Ga2BP3 in P3m1, -1.2% uniaxial strain along [0001] / evGW0@r²SCAN / computed smallest direct gap 1.806 eV
Sr₂MgAl in R3m, #160 / PBEsol / elastic modulus C13 12.65 GPa / elastic modulus C33 10.60 GPa / elastic modulus C44 10.11 GPa / Drude ħω_p (rms average over x, y and z) 2.909 eV / in-plane Drude plasma frequency 2.555 eV / intraband plasma energy for polarisation parallel to the c axis 3.510 eV
MgCdZn3S5 in R3m, -1% uniaxial strain along [1-100] / MACE-MPA-0 (machine-learned potential) / E_strained − E_unstrained 0.462 meV per atom / uniaxial tensile stress (negative in compression) -0.665 GPa
ordered Mg₀.₂₅Zn₀.₇₅Te in P4̄m2, #115 / HSEsol / computed smallest direct gap 2.205 eV; vs measured: Mg0.25Zn0.75Te (alloy, F-43m): band gap = 2.4 eV (UV-vis-NIR transmittance)
Cu₂MgSiO₄ in C2/m, #12 / PBEsol / wavenumber of the lowest-lying optical phonon at the Brillouin zone centre (negative if imaginary) 115.5 cm⁻¹ / ε∞ (isotropic average) 5.728 / zero-frequency electronic refractive index (directional average) 2.393
Sr₂Ni₃ in P3̄m1, #164 / PET-OMat-S (machine-learned potential) / wavenumber of the lowest-lying optical phonon at the Brillouin zone centre (negative if imaginary) 56.73 cm⁻¹
Cd3ZnSe4 in R3m, at 4 GPa / Stillinger-Weber (force field) (remark: without LO-TO splitting) / maximum zone-center phonon frequency (no LO-TO splitting) 332 cm⁻¹
AgIn in P6₃/mmc, #194 / PBEsol / basal-plane ρλ 8.500 10⁻¹⁶ Ω m² / ρ × λ parallel to the c axis 9.657 10⁻¹⁶ Ω m²
B₅N₃PAs in Imm2, #44, at 4 GPa / PET-OMat-S (machine-learned potential) / volume per atom 8 Å³ per atom
Sc₂Au₃In₂ in R3̄m, #166 / optB88-vdW / computed band gap 0.0 eV
TaAsSe in Pbcm / PBEsol / bulk modulus B0 129 GPa
SrPbAs in Cmcm, #63 / r²SCAN / electronic density of states near the Fermi level (within about 0.2 eV) 0.322 states/eV per atom
rhombohedral antimony telluride, shear strain of +2.4% between the [11̄00] and [112̄0] directions / MACE-MPA-0+D3(BJ) (machine-learned potential) (remark: without LO-TO splitting) / maximum zone-center phonon frequency (no LO-TO splitting) 174 cm⁻¹; vs measured: unstrained Sb2Te3 (rhombohedral, R-3m): highest zone-centre phonon = 165 cm⁻¹ (Raman spectroscopy)
Sn₂PbSSeTe in I4mm, #107 / r²SCAN / volume per atom 29 Å³ per atom
delta′-NbN in P63/mmc, +1% biaxial strain in the (11-20) plane / SCAN / electronic density of states near the Fermi level (within about 0.2 eV) 0.185 states/eV per atom / average band velocity magnitude at EF 4.338 10⁵ m/s / E_strained − E_unstrained 4.087 meV per atom / direction-averaged in-plane stress σip (positive for tension) 6.585 GPa
ordered Sn₀.₂₅Si₀.₇₅ in R3̄m, #166 / r²SCAN / volume per atom 24 Å³ per atom
Ba₄SeS₂Te in Pmmm, #47, under uniaxial strain of +1.5% in the [001] direction / WC / computed smallest direct gap 1.748 eV
Mg3HgSe4 in P-43m / LDA (remark: doubtful: it includes the strain energy of another functional's geometry) / mixing enthalpy with respect to F4̄3m MgSe and F4̄3m HgSe 7.058 meV per atom
wurtzite GaP in P63mc, +0.75% biaxial strain in the (10-10) plane / GFN1-xTB (tight binding) / E_strained − E_unstrained 1.110 meV per atom / direction-averaged in-plane stress σip (positive for tension) 1.048 GPa
CaAlGaPo₄ in I222, #23 / PET-MAD-S 1.6+D3(BJ) (machine-learned potential) / wavenumber of the lowest-lying optical phonon at the Brillouin zone centre (negative if imaginary) 40.71 cm⁻¹
Mg4LaAg in P4/mmm / HISS / computed band gap 0.0 eV
Gd2BiO2 in I4/mmm, +1% uniaxial strain along [001], other dimensions held / HSE06 / net magnetization 2.8 μB/atom
lanthanum zirconate in C2/m, #12 / r²SCAN (remark: without LO-TO splitting) / maximum zone-center phonon frequency (no LO-TO splitting) 776 cm⁻¹
Mg₂GaPN₄ in Pmn2₁, #31, (001)-plane biaxial strain: -0.8% / HSE06 / computed band gap 4.2 eV